Calculated properties

DFT (PBEsol) predicts that SnHfSi2O8 in Imm2, #44 (biaxially strained by +0.8% in the (001) plane) has a volume per atom of 10.2 Å^3/atom.
DFT (PBE) predicts that SiGe in Pmm2 (+2.4% biaxial strain in the (001) plane) has a volume per atom of 22.6 Å^3/atom.
vdW-DF-C09 predicts that HfMoNbN3 in Imm2 has a volume per atom of 10.9 Å^3/atom.
MACE-MPA-0+D3(BJ) (machine-learned potential) predicts that Sb2Te3 in R-3m (-3% biaxial strain in the (0001) plane) has a volume per atom of 30.8 Å^3/atom. In experiments on unstrained Sb2Te3 (R-3m), the volume is 31.97 Å³/atom (302 K, diffraction).
DFT-LDA gives BaAl2ZrO6 in R32 a volume per atom of 10.5 Å^3/atom.
PET-MAD-S 1.6 (machine-learned potential) gives ordered Mg0.5Cd0.5Se in R-3m, #166 a volume per atom of 21.7 Å^3/atom.
DFT (PBEsol) predicts that ZnRuAs2 in R3m, #160 has a volume per atom of 21.0 Å^3/atom.
SevenNet-0 (machine-learned potential) predicts that BaPb2Ti3O9 in Cmmm, #65 has a volume per atom of 12.7 Å^3/atom.
DFT (PBEsol) gives Hf4AuAgAl6 in C2/m, #12 (biaxially strained by -1% in the (001) plane) a volume per atom of 16.8 Å^3/atom.
MACE-MPA-0 (machine-learned potential) predicts that ordered Mg0.75Zn0.25O in Cmmm, #65 has a volume per atom of 9.8 Å^3/atom.
PBE+D3(BJ) predicts that SnPtSe4 in P-3m1, #164 has a volume per atom of 22.5 Å^3/atom.
PBE+D3(BJ) gives ordered In0.5Ga0.5Te in P-6m2, #187 a volume per atom of 32.4 Å^3/atom.